Simulation summary

LaCuSO (R3m) / r²SCAN / volume: 23 Å³/atom; vs measured: LaCuSO (P4/nmm): volume 17.00 Å³/atom (diffraction)